Computed values

tetragonal CaAl2Te4 (P4/nbm); r2SCAN+rVV10 (remark: without LO-TO splitting); highest zone-center phonon: 373 cm⁻¹
famatinite Cu3SbS4 (I-42m), T = 300 K; DFT (r2SCAN); lattice thermal conductivity: 6.7 W/(m K); isotopically pure lattice thermal conductivity: 6.8 W/(m K); lattice thermal conductivity in 100 nm grains: 3.4 W/(m K); lattice thermal diffusivity: 3.4 mm²/s; isochoric heat capacity: 1.97 MJ/(m³ K); heat capacity weighted anharmonic linewidth percent of frequency: 2.3; vs expt.: thermal conductivity = 2.7 W/(m K) (300 K)
orthorhombic ordered Hg0.25Zn0.75Se (Pmn21); r2SCAN+rVV10; nearest neighbours (Zn–Se): 2.43 Å; nearest neighbours (Hg–Se): 2.64 Å
orthorhombic SrPd3O6 (Cmmm); DFT (r2SCAN); volume: 12.1 Å³ per atom
hexagonal HoAgSn (P63mc), n-type carriers; r2SCAN + SOC (remark: The undoped crystal's own electrons and holes change the coefficient by 10 μV/K or more up to 10²¹ per cm³ at 300 K, up to 10²¹ at 600 K and up to 10²¹ at 900 K, and the second set's often at heavier doping and lower temperature too. Those values hang on the overlap, and on giving electrons and holes the same relaxation time. r2SCAN can close a real gap. In the DFT code and without spin-orbit coupling, HSE06 gives these bands no gap); highest power factor over relaxation time (300 K): 1.8 ×10¹⁰ W/(m K² s); highest power factor over relaxation time (600 K): 6.8 ×10¹⁰ W/(m K² s); highest power factor over relaxation time (900 K): 13 ×10¹⁰ W/(m K² s)
Cs2TlVF6 (R-3m); r2SCAN+U; volume: 19.7 Å³ per atom; vs expt.: Cs2TlVF6 (Fm-3m): volume = 19.68 Å³/atom (diffraction)
cubic Fr2LiCeBr6 (Fm-3m); r2SCAN+U; isochoric specific heat at 298 K: 0.228 J/(g K)
tetragonal spinel CdMn2O4; hybrid DFT (HSE06); electronic permittivity: 4.62; refractive index: 2.15; birefringence: 0.237; reflectance below the gap: 0.133; electronic polarisability: 11.0 Å³ per formula unit